Calculated properties

1. Sr2Pt2Al (No. 72): r²SCAN volume 26.7 Å³/atom
2. Ti4Sn2O9 (No. 150): r²SCAN volume 14.0 Å³/atom
3. Ca9Ge2S8 (No. 3): r²SCAN volume 24.5 Å³/atom
4. Ni(BF4)F (No. 82): r²SCAN+U+rVV10 volume 10.8 Å³/atom
5. La12PdBi6Se5 (C2/m): r²SCAN+rVV10 volume 32.1 Å³/atom
6. ZnInGaP4H4 (Pc): HSE06 volume 18.1 Å³/atom
7. 4Hb-tantalum diselenide: r²SCAN+D4 volume 22.4 Å³/atom [lab value: volume 21.67 Å³/atom (diffraction)]
8. GaSCl (R3m): r²SCAN+rVV10 volume 23.2 Å³/atom
9. CaMoO3 (Pnma): r²SCAN volume 11.8 Å³/atom [lab value: volume 11.84 Å³/atom (diffraction)]
10. ThPd2Ge2 (No. 139): r²SCAN volume 18.9 Å³/atom
11. ZnSnP2 (R-3m): r²SCAN+rVV10 volume 22.9 Å³/atom
12. NbGa2Al (No. 139): r²SCAN volume 15.5 Å³/atom
13. NaAgMoO4 (Imma): r²SCAN volume 13.8 Å³/atom
14. Nb3Al2C (No. 213): r²SCAN volume 14.9 Å³/atom
15. DyAu2Al2 (No. 129): r²SCAN volume 19.4 Å³/atom
16. Ba2BiO (No. 140): r²SCAN+rVV10 volume 32.7 Å³/atom